Computed values

Zr2Ir (I4/mcm), Ag(Ir), 1/8 substitution | r²SCAN | lattice constant a: 6.550 Å | lattice parameter c: 5.707 Å | average bond length at the dopant site (10 nearest neighbors): 2.875 Å | per-atom volume change ΔV/V0: -0.030 %
Mg2BeCd2Te5 (Cm), As substituting for Te (site 3 of 5), 1 in 15 | r²SCAN | lattice constant a: 7.662 Å | b: 4.433 Å | lattice parameter c: 18.72 Å | average bond length at the dopant site (4 nearest neighbors): 2.540 Å | per-atom volume change ΔV/V0: -1.861 %
MgCu2-type ScNi2 | GGA-PBE | lattice constant a: 6.918 Å; vs observed: a = 6.926 Å (diffraction)
3R-NbS2 (R3m) | r²SCAN+D3(BJ) | lattice constant a: 3.330 Å | lattice parameter c: 18.15 Å | mass density: 4.489 g/cm3 | mean NN distance: 2.470 Å | average interlayer distance d: 6.049 Å; vs observed: a = 3.33, c = 17.81 Å (rhombohedral), density 4.4 g/cm³ (rhombohedral, 298 K)